First-principles data

According to r²SCAN, tetragonal NiAgIn₄ in P4/mmm, #123 has a unit-cell edge length a of 4.443 Å, a lattice constant c of 6.559 Å, a mass density of 8.028 g/cm^3 and a mean nearest-neighbour distance of 2.708 Å.
At the HSE level, triclinic Ag₂Sn in P1̄, #2 shows a mean atomic volume of 20 Å^3/atom.
According to MS2, tetragonal KLiIn₂Se₄ in I4̄, #82 (remark: doubtful: it includes the strain energy of another functional's geometry) has a formation energy per atom of -0.9 eV/atom.
According to rVV10, trigonal Zr₂SnSe₃Te₃ in P3m1, #156 has a bulk modulus B0 of 30 GPa.
At the r²SCAN level, rhombohedral Mg₂NiCu₃ in R3̄m, #166 shows a formation energy per atom of -0.1 eV/atom.
At the MVS level, monoclinic Rb₃NaAuICl₂ in Pm, #6 shows a calculated minimum vertical band gap of 3.126 eV.
At the r²SCAN level, Pt2Al3 in I4/mmm (remark: without LO-TO splitting) shows a highest Γ-point phonon frequency of 421 1/cm.
At the PET-OMat-S+D3(BJ) (machine-learned potential) level, rhombohedral AlScIn₂N₄ in R3̄m, #166 shows a minimum optical phonon frequency ω_min at the Γ point (imaginary modes negative) of 94.18 1/cm, a lattice thermal conductivity at 300 K, averaged over x, y and z of 6.738 W m⁻¹ K⁻¹, a κ_lat ⊥ c at 300 K of 7.426 W m⁻¹ K⁻¹, a lattice contribution to the c-axis thermal conductivity at 300 K of 5.360 W m⁻¹ K⁻¹ and a lattice thermal conductivity (κxx + κyy + κzz)/3 at 300 K with one isotope per element of 6.742 W m⁻¹ K⁻¹.
At the r²SCAN level, monoclinic Cu₃Ga₂ in C2/m, #12 shows a formation energy per atom of -0.1 eV/atom.
According to r²SCAN, hexagonal Ti₄AgC₂Sb in P6̄m2, #187 (remark: doubtful) has an electron-phonon coupling strength λ of 0.541.
According to HSE, tetragonal InAuSn in I4/mmm, #139 (remark: without LO-TO splitting) has a highest Γ-point phonon frequency of 151 1/cm.
Measurements on unstrained BP (zinc blende, F-43m) find a band gap of 2.0 eV. According to HSE, wurtzite BP in P63mc (+1.6% uniaxial strain along [0001]) has a calculated bandgap of 1.8 eV.
According to r²SCAN, monoclinic Cd₃HgSSe₃ in Pm, #6 has an average nearest-neighbor distance around Cd (CN = 4) of 2.633 Å and an average nearest-neighbor distance around Hg (CN = 4) of 2.640 Å.
In the lab, S (Fddd) at ambient pressure shows a volume of 26.15 Å³/atom (293 K, diffraction). At the SCAN+rVV10 level, orthorhombic S in Cmcm, #63 (at 4 GPa) shows a mean atomic volume of 20 Å^3/atom.
According to SevenNet-l3i5 (machine-learned potential), Mg3W2N6 in I4/mmm has a formation energy per atom of -0.5 eV/atom.
According to GGA-PBEsol, orthorhombic Ti₃In in Fmmm, #69 has a mean atomic volume of 17 Å^3/atom.
At the PET-OMAD-S (machine-learned potential) level, orthorhombic ordered Ge₀.₅Si₂.₅C in Amm2, #38 (on the lattice of SnSi5C2) (remark: without LO-TO splitting) shows a highest Γ-point phonon frequency of 723 1/cm.
According to r2SCAN+rVV10, MgRh2B2 in I4/mmm has a mean atomic volume of 12 Å^3/atom.
According to rev-vdW-DF2, cubic ZrMnCoGe in F4̄3m, #216 has a minimum optical phonon frequency ω_min at the Γ point (imaginary modes negative) of 194.6 1/cm.
At the r2SCAN+D3(BJ) level, hcp Ar in P6₃/mmc, #194 (at 4 GPa) (remark: without LO-TO splitting) shows a highest Γ-point phonon frequency of 165 1/cm.
At the HSE12 level, Rb4Li2BiSb in Amm2 shows a minimum optical phonon frequency ω_min at the Γ point (imaginary modes negative) of 41.95 1/cm.
According to WC, tetragonal Ag₈In in I4/mmm, #139 has a density of states within about 0.2 eV of the Fermi energy of 0.280 states/eV per atom.
According to GGA-PBEsol, tetragonal Al₂Se₂Te in I4₁md, #109 (-1.5% uniaxial strain along [100]) has a minimum optical phonon frequency ω_min at the Γ point (imaginary modes negative) of 44.81 1/cm, a mean high-frequency relative permittivity of 6.341 and a polarization-averaged long-wavelength refractive index of 2.518.
According to HISS, trigonal CdIr₂Sn₂ in P3̄m1, #164 (+3% biaxial strain in the (0001) plane, other dimensions held) (remark: without LO-TO splitting) has a highest Γ-point phonon frequency of 194 1/cm.
At the r2SCAN+D3(BJ) level, rhombohedral CsNbCl₆ in R3̄m, #166 (remark: doubtful) shows a hole eff. mass (directional harmonic avg.) of 2.029 m_0.
At the r²SCAN level, CsTlCu2Cl4 in I222 shows a calculated bandgap of 3.0 eV.
According to r²SCAN, hexagonal LaAgCuIn₃ in P6̄m2, #187 has a calculated bandgap of 0.0 eV.
At the HSE level, rhombohedral Ca₂AgO₆I in R3, #146 (+4.5% uniaxial strain along [1-100], other dimensions held) shows a calculated minimum vertical band gap of 2.935 eV.
According to r²SCAN, tetragonal TaVIr₂ in I4̄m2, #119 (on the lattice of TaCoIr2) has a density of states within about 0.2 eV of the Fermi energy of 0.785 states/eV per atom and an average Fermi velocity of 3.567 10⁵ m/s.
At the GGA-PBEsol level, orthorhombic ZrTiNbN₃ in Imm2, #44 (remark: without LO-TO splitting) shows a highest Γ-point phonon frequency of 581 1/cm.
According to r²SCAN, orthorhombic ordered AlAs₀.₂₅Sb₀.₇₅ in Amm2, #38 (at 1 GPa) (remark: without LO-TO splitting) has a highest Γ-point phonon frequency of 361 1/cm.
At the r²SCAN level, Cs2PtCl2Br2 in Pmm2 (-3% biaxial strain in the (001) plane, other dimensions held) shows a static relative permittivity of 5.